First-principles data

Compound & Symmetry & System & experiment & Method & Remark & Result \\
\hline
MnCo & Pmma & (100) surface, 7.8 Å film & - & PBEsol+DMFT & - & largest lasting moment of a d shell in the paramagnet 1.617 μB; largest instantaneous moment of a d shell 2.616 μB; mass enhancement of the quasiparticles 2.160 \\
Ir3Si & - & (101) film, about 11 Å thick, with Pt for the outermost Ir & - & HSE & - & work function 5.18 eV \\
BaPt$_{2}$As$_{2}$ & I4/mmm & (100) slab, film 6.7 angstroms in thickness & - & LDA & doubtful & density of states within about 0.2 eV of the Fermi level 0.512 states/eV per atom \\
Ti$_{2}$Rh & I4/mmm & (001) slab, film 14.5 angstroms in thickness & - & HSE & - & density of states within about 0.2 eV of the Fermi level 0.803 states/eV per atom \\
Sc$_{3}$PdO & Cmcm & (110) slab, film 6.4 angstroms in thickness & - & GGA-PBEsol & - & theoretical band gap 0.00 eV \\
Ti2Pt2S3Se5 & Pm & neutral S vacancy (site 2 of 3), 24-atom cell & - & rVV10 & - & density of states within about 0.4 eV of the Fermi level 0.424 states/eV per atom \\
AgInTe$_{2}$ & P3m1 & - & AgInTe2 (I-42d): formation enthalpy -115.1 kJ/mol (powder, 298 K, solid-state EMF at 420-489 K) & MACE-MPA-0 (machine-learned potential) & - & energy of formation -0.27 eV per atom \\
Pd$_{2}$Si & P31m & Re$_{Si}$ defect (site 2 of 2), sublattice concentration 1/9 & - & HSE & - & density of states within about 0.4 eV of the Fermi level 0.227 states/eV per atom \\
USSe & Pnma & - & saturation moment per atom 0.3633 μB (2 K, SQUID magnetometry) & GGA-PBEsol & - & net moment 0.66 μB per atom \\
Hf6GaSb2 & P-62m & Pb substituting for Sb, 1 in 6 & - & rMS-RPBEl & - & density of states within about 0.4 eV of the Fermi level 0.406 states/eV per atom \\
Ga$_{6}$N$_{5}$Sb & Pm & neutral Vac$_{Ga}$ defect (site 3 of 6), 24-atom supercell & - & HSE & - & density of states within about 0.4 eV of the Fermi level 0.102 states/eV per atom \\
V2IrCoGe2 & Pm & - & - & EV93 & - & theoretical widest gap near the Fermi level 0.475 eV; theoretical gap between filled and empty levels 0.475 eV \\
Ca$_{2}$Ir$_{3}$RhP$_{4}$ & C222 & As$_{P}$ defect (site 1 of 3), sublattice concentration 1/12 & - & r²SCAN & - & lattice constant a 5.841 Å; lattice constant b 5.845 Å; lattice constant c 9.537 Å; mean distance from the doped site to its 4 nearest neighbours 2.416 Å; change in volume per atom 0.889 % \\
Ba$_{2}$SrAg & R3m & (11$\bar{2}$0) slab, film 9.0 angstroms in thickness & - & r²SCAN+D3(BJ)-ATM & - & density of states within about 0.2 eV of the Fermi level 1.429 states/eV per atom \\
chalcopyrite GaAlAs$_{2}$ & I$\bar{4}$2d & (110) slab, film 10.0 angstroms in thickness & - & HSE & - & theoretical band gap 1.40 eV \\
Hf$_{2}$VZn & P4/mmm & - & - & PET-OMat-S (machine-learned potential) & - & volume 18.2 Å³ per atom \\